Calculated properties

Within r2SCAN meta-GGA, Co<sub>2</sub>PtRh (P4/mmm, tetragonal) is found to have a maximum on-site magnetic moment of 2.22 μ_B, a volume magnetization μ<sub>0M</sub> of 1.22 T, a magnitude of the spin polarization at the Fermi level of 55 % and an energy gain of the FM state over the most stable alternative spin configuration of 52 meV per magnetic atom.

Within r2SCAN meta-GGA, FeGe<sub>10</sub> (P-3m1, trigonal) is found to have a maximum on-site magnetic moment of 2.03 μ_B, a volume magnetization μ<sub>0M</sub> of 0.00 T, a magnitude of the spin polarization at the Fermi level of 0.0 % and an energy gain of the FM state over the most stable alternative spin configuration of -28.6 meV per magnetic atom.

CdF<sub>6</sub>Fe (P-1, triclinic) was studied in r²SCAN+U, where its maximum on-site magnetic moment equals 3.35 μ_B, its volume magnetization μ<sub>0M</sub> equals 0.43 T and its energy gain of the FM state over the most stable alternative spin configuration equals 4 meV per magnetic atom.

Within r²SCAN+U, RbFeSiO4 (P63) is found to have a maximum on-site magnetic moment of 3.82 μ_B, a volume magnetization μ<sub>0M</sub> of 0.00 T and an energy gain of the FM state over the most stable alternative spin configuration of -9 meV per magnetic atom.

layered perovskite O<sub>4</sub>Sr<sub>2</sub>V was studied in HSE06 hybrid DFT, where its maximum on-site magnetic moment equals 0.76 μ_B and its volume magnetization μ<sub>0M</sub> equals 0.00 T.

Within DFT (PBE), CNU<sub>2</sub> (I4<sub>1</sub>/amd, tetragonal) is found to have a maximum on-site magnetic moment of 0.73 μ_B, a volume magnetization μ<sub>0M</sub> of 0.00 T, a magnitude of the spin polarization at the Fermi level of 0.0 % and an energy gain of the FM state over the most stable alternative spin configuration of -2 meV per magnetic atom.

Within r²SCAN+U, potassium ferrite (I-4, tetragonal) is found to have a maximum on-site magnetic moment of 3.70 μ_B, a volume magnetization μ<sub>0M</sub> of 0.00 T and an energy gain of the FM state over the most stable alternative spin configuration of -221 meV per magnetic atom. When KFeO2 (Pbca) is measured, the ordered moment is 3.91 μB (for Fe).

Within r2SCAN meta-GGA, Mn<sub>2</sub>Se<sub>3</sub> (R-3c, rhombohedral) is found to have a maximum on-site magnetic moment of 3.98 μ_B, a volume magnetization μ<sub>0M</sub> of 0.88 T, a magnitude of the spin polarization at the Fermi level of 100 % and an energy gain of the FM state over the most stable alternative spin configuration of 88 meV per magnetic atom.

Within r²SCAN+rVV10, Cr<sub>2</sub>I<sub>3</sub>S (Ima2, orthorhombic) is found to have a maximum on-site magnetic moment of 3.26 μ_B, a volume magnetization μ<sub>0M</sub> of 0.49 T, a magnitude of the spin polarization at the Fermi level of 100 % and an energy gain of the FM state over the most stable alternative spin configuration of 27 meV per magnetic atom.

CrCsS<sub>2</sub> (P-1, triclinic) was studied in r2SCAN meta-GGA, where its maximum on-site magnetic moment equals 2.44 μ_B, its volume magnetization μ<sub>0M</sub> equals 0.00 T and its energy gain of the FM state over the most stable alternative spin configuration equals -90 meV per magnetic atom.

Within r2SCAN meta-GGA, GdHfI<sub>5</sub>Te (P1, triclinic) is found to have a maximum on-site magnetic moment of 7.01 μ_B, a volume magnetization μ<sub>0M</sub> of 0.24 T and an energy gain of the FM state over the most stable alternative spin configuration of 0.0 meV per magnetic atom.

As<sub>2</sub>CoHf (P-3m1, trigonal) was studied in r2SCAN meta-GGA, where its maximum on-site magnetic moment equals 0.96 μ_B, its volume magnetization μ<sub>0M</sub> equals 0.19 T, its magnitude of the spin polarization at the Fermi level equals 38 % and its energy gain of the FM state over the most stable alternative spin configuration equals 20 meV per magnetic atom.

manganese fluorosilicate (P-31c, trigonal) was studied in r²SCAN+U (remark: the magnetic order is undecided), where its maximum on-site magnetic moment equals 4.31 μ_B, its volume magnetization μ<sub>0M</sub> equals 0.00 T and its energy gain of the FM state over the most stable alternative spin configuration equals -0.5 meV per magnetic atom.

Within r²SCAN+U, Co<sub>2</sub>Mg<sub>2</sub>NiO<sub>5</sub> (I4/mmm, tetragonal) is found to have a maximum on-site magnetic moment of 2.58 μ_B, a volume magnetization μ<sub>0M</sub> of 0.00 T and an energy gain of the FM state over the most stable alternative spin configuration of -86 meV per magnetic atom.

Co<sub>2</sub>RbS<sub>4</sub>Ta (Cm, monoclinic) was studied in r²SCAN+rVV10, where its maximum on-site magnetic moment equals 1.73 μ_B, its volume magnetization μ<sub>0M</sub> equals 0.00 T and its energy gain of the FM state over the most stable alternative spin configuration equals -17 meV per magnetic atom.

Cl<sub>2</sub>F<sub>4</sub>K<sub>3</sub>Ti (P4/mmm, tetragonal) was studied in r²SCAN+U, where its maximum on-site magnetic moment equals 0.70 μ_B, its volume magnetization μ<sub>0M</sub> equals 0.00 T and its energy gain of the FM state over the most stable alternative spin configuration equals -31 meV per magnetic atom.